{"compound": "IO3", "space_group": "No. 2", "method": "r²SCAN+D4", "net magnetic moment μ [μB/atom]": 0.00}
{"compound": "Ti2Cd4O", "space_group": "No. 164", "method": "r²SCAN", "shear modulus of elasticity [GPa]": 47, "Young's modulus [GPa]": 122}
{"compound": "Na3SeS2", "space_group": "No. 189", "method": "r²SCAN+rVV10", "computed energy band gap [eV]": 0.52}
{"compound": "MgMoO4", "space_group": "I41/amd", "method": "r²SCAN", "average volume per atom [Å³/atom]": 12.5, "experimental value": "MgMoO4 (C2/m): volume 13.23 Å³/atom (293 K, diffraction)"}
{"compound": "Ca2CrWO6", "space_group": "No. 14", "method": "r²SCAN", "average volume per atom [Å³/atom]": 11.3}
{"compound": "MgCoSe2", "space_group": "R3m", "method": "r²SCAN+rVV10", "average volume per atom [Å³/atom]": 23.6}
{"compound": "BiRhS", "space_group": "No. 198", "method": "GGA-PBE", "average volume per atom [Å³/atom]": 20.0}
{"compound": "Cs2KCdCl5", "space_group": "No. 25", "method": "r²SCAN+rVV10", "ΔH_f [eV/atom]": -2.03}